First-principles data

Within PET-OMAD-S (machine-learned potential), Al4P3Sb (R3m) is found to have a cell volume per atom of 22.3 Å^3/atom.

Within DFT-PBEsol, Ga3AsSbP (Cm, monoclinic) is found to have a cell volume per atom of 23.5 Å^3/atom.

Within DFT (LDA), ZrTi3O8 (I-42m) is found to have a cell volume per atom of 9.8 Å^3/atom.

HfSe2 (C2/m, monoclinic) was studied in PET-MAD-S 1.6+D3(BJ) (machine-learned potential), where its cell volume per atom equals 25.1 Å^3/atom.

Within DFT-PBE, AgCuCl2 (P3m1) is found to have a cell volume per atom of 23.3 Å^3/atom.

FeSb (P6_3/mmc, hexagonal) was studied in CHGNet 0.3.0 (machine-learned potential), where its cell volume per atom equals 17.7 Å^3/atom.

Li4SrN2 (I4_1/amd, tetragonal) was studied in WC, where its cell volume per atom equals 14.1 Å^3/atom.

Ni2Si (Pnma, orthorhombic) was studied in PET-OMat-S (machine-learned potential), where its cell volume per atom equals 11.0 Å^3/atom. Measurements on Ni2Si (Pnma) find a volume of 10.92 Å³/atom (diffraction).

Within DFT-PBE, AlVO4 (I-4m2, tetragonal) is found to have a cell volume per atom of 10.5 Å^3/atom.

PdSe2 (Pa-3) was studied in CHGNet 0.3.0 (machine-learned potential), where its cell volume per atom equals 20.2 Å^3/atom. Measurements on PdSe2 (Pbca) find a volume of 21.20 Å³/atom (diffraction).

Within MACE-MPA-0+D3(BJ) (machine-learned potential), SnPtS2Se2 (P2/m, monoclinic) is found to have a cell volume per atom of 22.0 Å^3/atom.

InGaSbP (Cm, monoclinic) was studied in DFT-PBEsol, where its cell volume per atom equals 26.7 Å^3/atom.

HfGeSn2O8 (I-4m2, tetragonal) was studied in MACE-MPA-0+D3(BJ) (machine-learned potential), where its cell volume per atom equals 12.6 Å^3/atom.

Within EAM (force field), CoTi (Pm-3m) is found to have a cell volume per atom of 14.2 Å^3/atom.

Within MACE-MPA-0 (machine-learned potential), Si5GeN8 (I-4, tetragonal) is found to have a cell volume per atom of 10.1 Å^3/atom.

TiTaAlC (P-3m1, trigonal) was studied in SevenNet-l3i5 (machine-learned potential), where its cell volume per atom equals 14.3 Å^3/atom.